Computed values

C₁₀H₁₆N₂O₈Pd (P1); r2SCAN+rVV10; mean atomic volume: 8 Å³/atom [experiment: volume 8.65 Å³/atom (200 K, diffraction)]
SrZrO₃ (R-3c); DFT-r2SCAN; mean atomic volume: 14 Å³/atom [experiment: SrZrO3 (Pnma): volume 13.79 Å³/atom (diffraction)]
Ni₈Pt₂Sn (C2/m); DFT-r2SCAN; mean atomic volume: 12 Å³/atom
Pa₂Br₅ (P2₁/m); r2SCAN+rVV10; mean atomic volume: 29 Å³/atom
MnTiF₆ (R-3); r2SCAN+U; mean atomic volume: 14 Å³/atom
Cu₂Au₂Se₇ (P-1); r2SCAN+rVV10; mean atomic volume: 25 Å³/atom
Li₄FeSbPo₂O₁₂ (P1); DFT-r2SCAN; mean atomic volume: 11 Å³/atom
TlPb₂SbO₆ (C2/c); DFT-r2SCAN; mean atomic volume: 14 Å³/atom
cubic Laves phase GdMg₂; DFT-r2SCAN; mean atomic volume: 26 Å³/atom [experiment: volume 26.27 Å³/atom (diffraction)]
C₉H₂₁CuIN₃ (P-1); r2SCAN+rVV10; mean atomic volume: 9 Å³/atom
Tl3VSe2S2 (Fmm2); r2SCAN+rVV10; mean atomic volume: 28 Å³/atom
MnAlCm₃S₇ (P6₃); DFT-r2SCAN; mean atomic volume: 22 Å³/atom
NaCm(CO₃)₂ (Pmc2₁); DFT-r2SCAN; mean atomic volume: 11 Å³/atom
HfCoNi2 (P4/mmm); DFT-r2SCAN; mean atomic volume: 13 Å³/atom
YZrTe₃ (P2₁/m); r2SCAN+rVV10; mean atomic volume: 30 Å³/atom
Rb2AuSb (Cmcm); r2SCAN+rVV10; mean atomic volume: 37 Å³/atom